Computed values

Crystal	Symmetry	System	experimental value	Theory	Remark	Atomic volume [Å3/atom]
TeSe3	R-3c	-	-	HSE12	-	24.1
Ni3Pt6NbSc2	C2/m, No. 12	-	-	HSE06	-	14.5
Sn3Pb5	P-43m	-	-	revTPSS	-	39.3
A15 Ti3Hg	Pm-3n	-	volume = 17.44 Å³/atom (diffraction)	rMS-RPBEl	-	17.4
cubic double perovskite strontium aluminum tantalate	-	-	-	r²SCAN	-	11.8
Li2TeBr6	R-3, No. 148	-	-	HSE06+D3	-	28.4
LiAuNb	Cmme, No. 67	at p = 12 GPa	-	BLYP	-	15.1
TiZr2Se3Te3	P3m1, No. 156	-	-	r²SCAN+rVV10	-	27.1
Sc5AlN6	P2/m	-	-	PET-OMAD-S (machine-learned potential)	-	10.7
PdLaAs	I4_1md, No. 109	-	-	MS-PBEl	-	22.5
AlTa3C2 MAX phase	-	uniaxially strained by +1.5% along [1-100]	unstrained AlTa3C2 (P63/mmc): volume = 13.32 Å³/atom (293 K, diffraction)	HSE06	-	13.2
Re3Si	Pm-3n, No. 223	-	-	PET-OMat-S (machine-learned potential)	-	14.6
Cd5HgTe6	P3m1	-	-	PET-MAD-S 1.6 (machine-learned potential)	-	35.3
KHI2	I4/mcm, No. 140	-	-	MACE-MPA-0 (machine-learned potential)	-	35.7
lithium niobite (LiNbO2)	P6_3/mmc, No. 194	(10-10)-plane biaxial strain: +1%	unstrained LiNbO2 (P63/mmc): volume = 9.66 Å³/atom (diffraction)	PBEsol	-	9.6
CsFr3At4	Im-3m, No. 229	-	-	PBEsol	-	50.6
Pt2Y2Te	P-6m2, No. 187	-	-	r²SCAN+rVV10	-	25.4
RuTi2	I4/mmm, No. 139	-	-	PBEsol	-	14.8
AlGa7N8	P3m1, No. 156	-	-	PET-OMat-S (machine-learned potential)	-	11.6
Nb2WTa2C5	P3m1, No. 156	-	-	PET-OMat-S (machine-learned potential)	-	11.4
L12 CoPt3	-	-	volume = 14.06 Å³/atom (diffraction)	EAM (force field)	-	13.9
Pb2Hg4Se3S3	P1	-	-	HSE06	doubtful: it relaxed to a cell whose proportions differ from the given one's by over 8%	30.5
In5P4Sb	R3m, No. 160	-	-	optB86b-vdW	-	27.7
CdHe2HfF6	Fm-3m, No. 225	-	-	r²SCAN	-	15.0